Simulation summary

We ran DFT (r2SCAN) on LaBiO2Te (space group I4mm) and found that its average volume per atom is 21 Å3/atom.
When Mo4S3Se3Te2 (space group P3m1) is calculated with r2SCAN+rVV10, the average volume per atom is 21 Å3/atom.
When Al (space group P-62m) is calculated with LAK, the average volume per atom is 16 Å3/atom. Experimentally, Al (Fm-3m) has a volume of 16.41 Å³/atom (diffraction).
We ran rVV10 on TiPt2Se3Te3 (space group P3m1) and found that its average volume per atom is 25 Å3/atom.
We ran DFT (LDA) on RbSrCO3F (space group P-6m2) ((10-10)-plane biaxial strain: +2%) and found that its average volume per atom is 16 Å3/atom. When unstrained RbSrCO3F (P-6m2) is measured, the volume is 16.65 Å³/atom (293 K, diffraction).
When Ba4N2HBr (space group R-3m) ((0001)-plane biaxial strain: -1.5%) is calculated with PET-OMat-S (machine-learned potential), the average volume per atom is 27 Å3/atom.
When Hg2Zn4TeSSe4 (space group C2) is calculated with Stillinger-Weber (force field), the average volume per atom is 25 Å3/atom.
When VTi2SiC4 (space group P3m1) is calculated with MACE-MPA-0 (machine-learned potential), the average volume per atom is 12 Å3/atom.
When Sr2Mg2SiGe (space group Pmc21) is calculated with DFT (r2SCAN), the average volume per atom is 26 Å3/atom.
When IGZO (space group R3m) ((0001)-plane biaxial strain: -3%) is calculated with SevenNet-0 (machine-learned potential), the average volume per atom is 12 Å3/atom.
When Zr2CSb (space group P63/mmc) is calculated with DFT (r2SCAN), the average volume per atom is 18 Å3/atom.
When Y2PdAg (space group P4/mmm) is calculated with DFT-PBEsol, the average volume per atom is 22 Å3/atom.